Computed values

Cd1 Se4 Te1 Zn4 in I-4m2 by PET-OMAD-S (machine-learned potential) => average volume per atom 25 Å³ per atom
Sc10Ag8SnSi in I4/mmm by PET-MAD-S 1.6 (machine-learned potential) => average volume per atom 20 Å³ per atom
MnPtRhPd6 in Cm by MACE-MPA-0 (machine-learned potential) (remark: not the ground state) => average volume per atom 15 Å³ per atom
Mo5 Pt4 in I4/mmm by DFT (r2SCAN) => average volume per atom 15 Å³ per atom
Ag5 Zr3 in P4/mmm by DFT (PBEsol) => average volume per atom 19 Å³ per atom
PdPt6 in C2/m by SevenNet-0 (machine-learned potential) => average volume per atom 16 Å³ per atom
Co1 Cu3 Ni3 in Cm by PET-OMat-S (machine-learned potential) => average volume per atom 11 Å³ per atom
Cd8 Mg1 S2 Se4 Sn1 Te4 in P2/m by PET-OMat-S (machine-learned potential) => average volume per atom 25 Å³ per atom
Sc2PSe in R-3m by DFT (PBEsol) => average volume per atom 19 Å³ per atom
Al2 In3 P5 in Cm by SOGGA => average volume per atom 23 Å³ per atom
Ba2 Ga6 Pd1 Pt1 in R-3m by DFT (PBEsol) => average volume per atom 22 Å³ per atom
Au3 Ti1 Zn2 in P4/mmm by r2SCAN+D3(BJ)-ATM => average volume per atom 16 Å³ per atom
Hg1 Se2 Zn1 in Cm by r2SCAN+SOC => average volume per atom 26 Å³ per atom
Sc2 Se3 in Fddd by PET-OMAD-S (machine-learned potential) => average volume per atom 23 Å³ per atom
ZnSnSiO5 in C2/c by SG4 => average volume per atom 12 Å³ per atom
Cu1 Mg1 Rh1 Sn1 in F-43m by SevenNet-l3i5 (machine-learned potential) => average volume per atom 16 Å³ per atom
Hf4Ta3MoNb4 in I4mm by DFT (r2SCAN) => average volume per atom 19 Å³ per atom
MgYCu in P-62m by hybrid DFT (HSE06) => average volume per atom 22 Å³ per atom
Ir2 Rh1 V1 Y2 in C2/m by optPBE-vdW => average volume per atom 18 Å³ per atom
Al6 Au3 Hf2 Ni2 Pt1 Zr4 in Cm by SevenNet-l3i5 (machine-learned potential) => average volume per atom 18 Å³ per atom
Ga1 I5 Rb4 in I4 by DFT (PBEsol) => average volume per atom 46 Å³ per atom
Mg1 Na2 Se4 Sn1 in I-4 by DFT (r2SCAN) => average volume per atom 29 Å³ per atom
Sn3Ge2Si in I-4m2 by r2SCAN+D3(BJ) => average volume per atom 28 Å³ per atom
Mo1 Ni4 in I4/m by SevenNet-l3i5 (machine-learned potential) => average volume per atom 12 Å³ per atom [measured: volume = 11.66 Å³/atom (diffraction)]
TaNbW2Ru4Co8 in I4mm by DFT (PBEsol) => average volume per atom 12 Å³ per atom
As2 Ga5 Sb1 Se3 in Pmm2 by PET-OMAD-S (machine-learned potential) => average volume per atom 25 Å³ per atom
rock-salt RaO by DFT (PBEsol) => average volume per atom 23 Å³ per atom
Ca4 Cl4 O1 S3 in C2 by HSE06+D3 => average volume per atom 23 Å³ per atom
Ca4 Cu2 O3 S3 in C2 by DFT (r2SCAN) => average volume per atom 17 Å³ per atom
Cd1 Cs2 Ge1 O3 S1 in P1 by MACE-MPA-0 (machine-learned potential) => average volume per atom 24 Å³ per atom
Hf1 K2 S4 Ti1 in P2/m by DFT (PBEsol) => average volume per atom 21 Å³ per atom
C1 Si3 in Cmcm by DFT (r2SCAN) => average volume per atom 15 Å³ per atom